| compound | space group | system | functional | volume [Å³/atom] | experimental value |
|---|---|---|---|---|---|
| ZnHf2N | R-3m, #166 | - | r²SCAN | 15 | - |
| LiInS2 | R-3m | - | MACE-MPA-0 (machine-learned potential) | 19 | LiInS2 (Pna21): volume = 22.43 Å³/atom (diffraction) |
| AlNi7 | I4/mmm, #139 | - | PBEsol | 11 | - |
| Cs2Sr2PBi | P4mm, #99 | - | PBEsol | 43 | - |
| ordered GaTe0.5S0.5 | R3m, #160 | at 2 GPa | r2SCAN+rVV10 | 25 | - |
| elemental tin | P-62m, #189 | - | mBEEF | 26 | Sn (I41/amd): volume = 27.05 Å³/atom (diffraction) |
| ordered Ga0.5In0.5S | R3m, #160 | - | r²SCAN | 21 | - |
| ordered Cd0.2Zn0.8O | I4/mmm, #139 | - | HSE06 | 11 | - |